Calculated properties

VWMoSi6(100) surface in Fmm2, slab thickness = 4.5 Å / r2SCAN+SOC / work function 4.54 eV
Ti2Ru2IrRhAl2 in I4mm, Ni incorporated on the Ir sublattice, substitution level 1/4 / r2SCAN meta-GGA / D(E) averaged from about 0.4 eV below to about 0.4 eV above E_F 0.304 states/eV per atom
Sc5InN6 in C2/m / DFT (PBEsol) / computed band gap 0.32 eV
TaB in Cmcm, (001) surface, 7.9 Å film / r2SCAN meta-GGA (remark: doubtful: it includes the strain energy of another functional's geometry) / surface energy 3.57 J m-2
monoclinic HfO2 in P21/c, (001) surface, 7.8 Å film / DFT (PBEsol) (remark: doubtful: the cells may differ in a second way, such as a distortion that only some of them made, so their differences needn't come from the stated change) / ionization potential (IP) 7.25 eV
Ti2CN in R-3m, W incorporated on the Ti sublattice (next to 6 N), 6.25% W doping / optB88-vdW / D(E) averaged from about 0.4 eV below to about 0.4 eV above E_F 0.340 states/eV per atom
TiSn2S3Se3 in P3m1, Bi incorporated on the Sn sublattice (site 2 of 2), substitution level 1/8 / DFT-LDA / computed occupied-unoccupied gap 0.000 eV
FePd in R-3m / DFT (PBE) / bulk modulus B 165 GPa
CoZnTe2 in P-3m1 / SevenNet-l3i5 (machine-learned potential) / volume per atom 20.1 Å³/atom
SnGe(0001) surface in R-3m, slab thickness 14.4 Å, H-passivated / DFT (PBEsol) (remark: doubtful: it includes the strain energy of another functional's geometry) / surface formation energy with respect to the bulk and H2 molecules 0.409 J m-2
Ga3SeS2, atomically thin sheet / DFT (PBE) / conduction band minimum below the vacuum level 3.77 eV
CrO3 in Ama2, N incorporated on the O sublattice (site 3 of 3), substitution level 1/24 / r2SCAN+rVV10 (remark: doubtful) / energy of substitution 4.44 eV
rock-salt MgTe(110) surface, slab thickness = 8.4 Å / PBE0@PBE / ionization potential (IP) 5.69 eV
Zn6S5Se in P3m1 / HSE06@PBE / computed largest spacing between adjacent energy levels near the Fermi level 2.504 eV / computed occupied-unoccupied gap 2.504 eV
CoNiAs2(11-20) surface in P-3m1, slab thickness = 5.4 Å / DFT (PBE) / surface energy 1.13 J m-2
Li2ZrN2(10-11) surface in P-3m1, slab thickness = 7.5 Å / DFT (PBE) / conduction band minimum below the vacuum level 2.41 eV
GaAl2P3 in P3m1, (11-20) surface, 7.8 Å film / WC (remark: doubtful: it includes the strain energy of another functional's geometry) / surface energy 0.93 J m-2
PbSnSSe in R3m / DFT (PBEsol) / unit-cell parameter a 4.182 Å / unit cell dimension c 20.48 Å / ρ 7.016 g/cm^3 / mean NN distance 2.921 Å / shortest interatomic contact 2.881 Å
HfNbAlC in P-3m1 / r2SCAN meta-GGA / unit-cell parameter a 3.183 Å / unit cell dimension c 14.12 Å
Hf5Co4Ni in P4/mmm / DFT-LDA (remark: doubtful) / largest local spin magnetic moment μ_spin 0.000 μB
fluorite-type NiSi2(111) surface, slab thickness = 15.6 Å / RPBE / D(E) averaged from about 0.2 eV below to about 0.2 eV above E_F 0.315 states/eV per atom
zinc-blende AlSb(110) surface, slab thickness = 6.6 Å / DFT (PBE) / conduction band minimum below the vacuum level 4.84 eV; vs observed: electron affinity 3.6 eV ((110) face, photoelectric threshold minus the band gap)
TiVCN(110) surface in P4/mmm, slab thickness = 6.2 Å / r2SCAN meta-GGA / mean NN distance 2.031 Å / slab thickness d between the centres of the outermost atoms 4.333 Å / shortest interatomic contact 1.934 Å
α-MgSO4 / r2SCAN meta-GGA / electron effective mass m* 0.51 m0
Ga4AlAs5(100) surface in I-4, slab thickness = 9.0 Å / DFT (PBE) / conduction band minimum below the vacuum level 4.05 eV
PbSnO2 in P4/nmm, atomically thin sheet, layer count 2 / GLLB-SC / computed band gap 3.20 eV
AuBeSb in P6_3mc / DFT (PBEsol) / formation energy 0.04 eV/atom
TiMoAl6(010) surface in C2/m, slab thickness = 9.5 Å / DFT-LDA / D(E) averaged from about 0.2 eV below to about 0.2 eV above E_F 0.555 states/eV per atom
TiSe(10-10) surface in P6_3/mmc, slab thickness = 11.6 Å / DFT (PBEsol) / D(E) averaged from about 0.2 eV below to about 0.2 eV above E_F 0.920 states/eV per atom
C11b NbSi2 / DFT (PBE) / formation energy -0.46 eV/atom; vs observed: NbSi2 (P6222): formation enthalpy -32.1 kcal/mol (298 K)
monoclinic AlNbO4(100) surface, slab thickness = 5.8 Å / DFT (PBEsol) / mean NN distance 1.842 Å / slab thickness d between the centres of the outermost atoms 4.070 Å / shortest interatomic contact 1.805 Å
Sn2SiGe7C10 in C2 / r2SCAN meta-GGA / mean Si–neighbor distance (4 nearest neighbors) 1.916 Å / mean Ge–neighbor distance (4 nearest neighbors) 1.993 Å